First-principles data

r2SCAN+rVV10 predicts that Nb5Mo (P4/mmm) has a net magnetization of 0.00 μB per atom.
anisotropic Eliashberg theory in r2SCAN predicts that Zr5O2 (C2/c) has an anisotropic Eliashberg Tc with the r2SCAN functional (incl. SOC correction, if any) of 0.0 K.
r²SCAN gives the (100) surface of In5Se8 (F-43m) a γ_surf of 0.09 J/m2.
phonons alone in r2SCAN, at 300 K gives Hf3Al4C6 (R-3m) a mean free path of conduction electrons at 300 K with the r2SCAN meta-GGA of 12.0 nm.
Boltzmann equation in r2SCAN gives Mg2Ge2As3P (C2) a proportion of the phonon thermal conductivity due to interband tunnelling at 300 K in r2SCAN of 0.53 %, a lattice thermal conductivity anisotropy ratio κ_max/κ_min at 300 K (BTE, r2SCAN) of 1.14, a minimum principal component of κph(300 K) from the BTE at the r²SCAN level of 13.52 W m-1 K-1, an average frequency-normalised phonon broadening at 300 K at the r2SCAN level of 0.8 % and an average lattice thermal conductivity at 300 K from the Boltzmann transport equation with r2SCAN of 14.26 W m-1 K-1.
r²SCAN gives Cu2HgSnTe3S (Cm) a λ (r2SCAN, 0.05 holes/atom) of 0.171, a r2SCAN ωln for hole doping of 0.05 per atom of 8.2 meV, a r2SCAN superconducting transition temperature from anisotropic theory with 0.05 holes per atom of 0.0 K and a r2SCAN Tc for p-type doping of 0.05 holes per atom of 0.0 K.
r2SCAN+rVV10 gives Ta2Se (P4/nmm) an incompressibility of 87 GPa.
r2SCAN+U predicts that Cu3Mg(OH)6Cl2 (P-3m1) has a volume of 10.8 A^3/atom. In experiments on it, the volume is 10.88 Å³/atom (293 K, diffraction).
r2SCAN+U gives tetragonal spinel zinc manganese oxide a computed min. direct gap of 1.56 eV. In experiments on it, the band gap is 1.7 eV (spinel, p-type).
r²SCAN predicts that Sc6SiSe5 (C2/m) has a shear elastic modulus of 51 GPa and a modulus of elasticity in tension of 127 GPa.
r2SCAN+rVV10 predicts that Ga5As3S3 (Pmm2) has a ΔEf of -0.59 eV atom⁻¹.
r²SCAN predicts that a (201)-oriented ZrMn4Si2 surface (P42/mnm) has a workfunction of 4.19 eV.
linear response in r2SCAN gives Zr2Ga3 (Fdd2) an electron-phonon mass enhancement parameter λ of 0.36.
strained cells' levels (r2SCAN, without spin-orbit coupling) predicts that MgGa2SnN4 (I-42m) has a conduction-band deformation potential of 4.0 eV.
HSE gives Bi4Ta2O11 (P-1) a net magnetization of 0.00 μB per atom.
HSE06, on the structure from r2SCAN+U gives BaSrNiWO6 (F-43m) a high-frequency dielectric constant of 4.44.
r2SCAN+rVV10 predicts that La3ZnO (Cmcm) has an incompressibility of 58 GPa.
r²SCAN predicts that KCuS (Pnma) has a density of 2.54 g cm⁻³, a signed distance to the hull of all other phases (positive above) of -7 meV/atom and a cohesive energy (E_coh) of 3.43 eV atom⁻¹.
r2SCAN+rVV10 predicts that ordered Mg0.5Zn0.5S (P-4m2) has a maximum electromechanical coupling coefficient k_t² of 1.2 %, a largest d33 over all crystal orientations of 4.1 pC/N, an e33,max of 0.30 C/m2, a highest e31,f of a substrate-clamped film of 0.29 C/m2, a highest longitudinal piezoelectric g constant of 61.7 mV m/N and a (e31,f²/ε)_max of 1.3 GPa.
r2SCAN+rVV10 gives In2SnSe (I-42d) (remark: without scattering by electrons) a lattice thermal conductivity κa at 300 K from r2SCAN BTE calculations of 4.07 W m-1 K-1, a κph(300 K) parallel to b from the Peierls–Boltzmann equation at the r²SCAN level of 4.07 W m-1 K-1, a c-axis lattice thermal conductivity at 300 K from the Boltzmann transport equation with r2SCAN of 3.72 W m-1 K-1, an isotopically pure average lattice thermal conductivity at 300 K (r2SCAN, BTE) of 3.98 W m-1 K-1 and a κL along the highest-κ direction at 300 K (r2SCAN, BTE) of 4.07 W m-1 K-1.
r2SCAN+U gives LiNiVO4 (P4322) a density of 4.36 g cm⁻³ and a signed distance to the hull of all other phases (positive above) of -7 meV/atom. As measured, LiNiVO4 (spinel, Fd-3m) has a density of 4.328 g/cm³ (X-ray density).
HSE gives Bi2O2(C4O4) (C2/m) a computed min. direct gap of 3.80 eV.
r2SCAN+U gives NiFe2Ti3(PO4)6 (R3) (remark: the magnetic order is undecided) a largest site-resolved magnetic moment of 3.56 μ_B, a spontaneous magnetization of 0.16 T and a magnetic energy difference ΔE = E_other − EFM (lowest-energy other order) of -1 meV per magnetic atom.
r2SCAN's bands fitted to HSE06's (with spin-orbit coupling) predicts that germanous oxide (GeO) (P212121) has an Eg used (HSE06+SOC) of 1.67 eV.